monoclinic ThY$_3$P$_8$ (space group Pm) was studied in PBEsol, where its formation energy per atom equals -1.0 eV atom⁻¹.
Pb at the Al position (next to 2 Cu and 2 Ru) in orthorhombic Al$_6$Cu$_2$Ru (space group Cmmm) (doped with 8.33% lead) was studied in PBEsol, where its unit-cell edge length a equals 5.824 Å, its unit cell dimension c equals 5.876 Å, its mean dopant-site bond length (CN = 4) equals 2.653 Å and its lattice volume change on a per-atom basis equals 3.549 %.
The (001) face of orthorhombic BeInN (space group Cmce) (thickness t = 7.5 Å) was studied in PBEsol (remark: doubtful: the gap is so narrow that the bands may be crossed or inverted), where its calculated band gap equals 0.1 eV.
The (100) face of tetragonal SiO$_2$ (space group I4$_1$/amd) (thickness t = 3.5 Å) was studied in PBEsol, where its electron affinity (EA) equals 3.2 eV. When SiO2 (amorphous) is measured, the electron affinity is 0.9 eV (298 K).
Si at the Al position (site 2 of 2) in triclinic Al$_4$Li$_9$ (space group P$\bar{1}$) (1 out of 8) was studied in PBEsol, where its density of states N(E) averaged over approximately E$_F$ ± 0.4 eV equals 0.242 states/eV per atom.
Within PBE, the (10-10) surface of Sn2PbS3 (space group P-3m1) (10.8 Å film) is found to have a surface energy per unit area of 0.2 J/m2.
Within LDA, Al at the Si position (site 3 of 6) in monoclinic Si$_6$CGe$_5$ (space group Cm) (1 out of 18) is found to have a unit-cell edge length a of 10.54 Å, a unit cell dimension b of 3.705 Å, a unit cell dimension c of 12.37 Å, a mean dopant-site bond length (CN = 4) of 2.391 Å and a lattice volume change on a per-atom basis of 0.415 %.
cubic OsSr$_2$H$_6$ (space group Fm$\bar{3}$m) was studied in PBEsol, where its orientationally averaged electronic relative permittivity ε$_r$,∞ equals 4.425, its long-wavelength index of refraction (isotropic average) equals 2.103 and its signed birefringence (n$_ε$ − n$_ω$) equals 0.000.
Within PBEsol, a neutral Sc interstitial in tetragonal YScN$_2$ (space group P4/mmm) (32-atom cell, chemical potentials of the pure elements) is found to have a defect formation enthalpy ΔH$_f$ of 4.5 eV.
Within SevenNet-l3i5 (machine-learned potential), monoclinic GaInScYN$_4$ (space group P2/m) is found to have a formation energy per atom of -0.8 eV atom⁻¹.
Within PBEsol, monoclinic ordered Mg$_{0.25}$Zn$_{0.75}$O (space group Pm) is found to have a formation energy per atom of -1.8 eV atom⁻¹.
Mo at the Nb position (site 2 of 2) in monoclinic Nb$_2$YLaO$_8$ (space group C2) (1 out of 4) was studied in PBE (remark: doubtful: it includes the strain energy of another functional's geometry), where its substitution energy E$_{sub}$ equals 3.2 eV.
A neutral Nb vacancy in Nb (space group I4/mmm) (under +1.5% of biaxial strain in the (001) plane, 32-atom cell, from the pure elements) was studied in PBEsol, where its defect formation enthalpy ΔH$_f$ equals 2.8 eV. In experiments on Nb (bcc, Im-3m), the vacancy formation energy is 2.6 eV (positron annihilation).
Within HSE06@PBE, the (010) face of monoclinic ordered Ge$_{0.5}$Si$_{0.5}$O$_2$ (space group P2$_1$/c) (thickness t = 4.4 Å) is found to have a calculated band gap of 4.8 eV.
Within PBE, the (101) face of tetragonal Zr$_2$Si (space group I4/mcm) (thickness t = 8.2 Å) (remark: doubtful: it includes the strain energy of another functional's geometry) is found to have a surface energy per unit area of 2.1 J/m2.
The (100) face of monoclinic GeSiN$_2$O (space group P2$_1$) (thickness t = 19.2 Å) was studied in PBEsol, where its electron affinity (EA) equals 3.9 eV.
orthorhombic SnSi$_2$CGe$_2$ (space group Imm2) was studied in PET-OMAD-S (machine-learned potential) (remark: without LO-TO splitting), where its highest optical phonon frequency at Γ equals 766 1/cm.
NiRu (space group P4/mmm) was studied in PET-OMat-S (machine-learned potential), where its volume per atom equals 12 A^3/atom.
wurtzite MgTe (space group P63mc) was studied in PET-OMAD-S+D3(BJ) (machine-learned potential), where its volume per atom equals 32 A^3/atom. Experimentally, it has a volume of 33.00 Å³/atom (diffraction).
The (001) face of FeB-type MnB (space group Pnma) (thickness t = 8.1 Å) was studied in PBEsol, where its average nearest-neighbor distance equals 1.929 Å, its geometric slab thickness excluding atomic radii equals 6.937 Å and its minimum distance between any two atoms equals 1.703 Å.
cubic CuTe (space group Fm$\bar{3}$m) was studied in PET-MAD-S 1.6 (machine-learned potential), where its volume per atom equals 20 A^3/atom. When CuTe (Pmmn) is measured, the volume is 22.45 Å³/atom (diffraction).
A neutral Ge vacancy in a sheet of GeH (36-atom cell, Ge-rich) was studied in PBEsol (remark: doubtful), where its defect formation enthalpy ΔH$_f$ equals 1.6 eV.
An isolated sheet of monoclinic ReWS$_3$Te (space group P2$_1$/m) (2-layer-thick film) was studied in r²SCAN+rVV10, where its electron work function equals 4.0 eV.
Within WC, the (100) face of orthorhombic NaKSe (space group Pnma) (thickness t = 8.1 Å) (remark: doubtful: it includes the strain energy of another functional's geometry) is found to have a surface energy per unit area of 0.4 J/m2.
Ca3SnTa4O14 (space group R-3m) was studied in PBEsol, where its density equals 6.873 g/cm3, its average nearest-neighbor distance equals 2.055 Å, its unit-cell edge length a equals 7.421 Å, its unit cell dimension c equals 18.04 Å, its average distance between Ca and its 2 nearest neighbours equals 2.253 Å and its average distance between Sn and its 2 nearest neighbours equals 2.307 Å.
The (111) surface of cubic SrF2 (space group Fm-3m) (10.0 Å film) was studied in WC, where its calculated band gap equals 6.9 eV.
I at the Se position (site 5 of 7) in monoclinic ordered AlSe$_{0.875}$S$_{0.125}$ (space group Pm) (1 out of 14) was studied in r²SCAN+D3(BJ), where its net spin magnetisation per cell equals 1 μB and its maximum spin magnetic moment on a single atom equals 0.057 μB.
The (010) face of monoclinic ordered Sb$_2$Se$_{1.5}$Te$_{1.5}$ (space group C2/m) (thickness t = 8.3 Å) was studied in PET-OMAD-S (machine-learned potential), where its surface energy per unit area equals 0.3 J/m2.
Within r²SCAN+rVV10, neutral Mo on the Te site in trigonal ordered MoS$_{1.5}$Te$_{0.5}$ (space group P3m1) (24 atoms per supercell) is found to have a net spin magnetisation per cell of 2 μB and a maximum spin magnetic moment on a single atom of 1.631 μB.
orthorhombic Nb$_2$TaN$_3$ (space group Amm2) was studied in PBE (remark: doubtful), where its density of states N(E) averaged over approximately E$_F$ ± 0.2 eV equals 0.080 states/eV per atom.
Within PBE, the (110) face of tetragonal Cu$_2$HfSc (space group P4/mmm) (thickness t = 11.3 Å) is found to have a density of states N(E) averaged over approximately E$_F$ ± 0.2 eV of 1.104 states/eV per atom.
Within r2SCAN, monoclinic NiCoSi$_4$ (space group C2/m) is found to have a density of states N(E) averaged over approximately E$_F$ ± 0.4 eV of 0.166 states/eV per atom.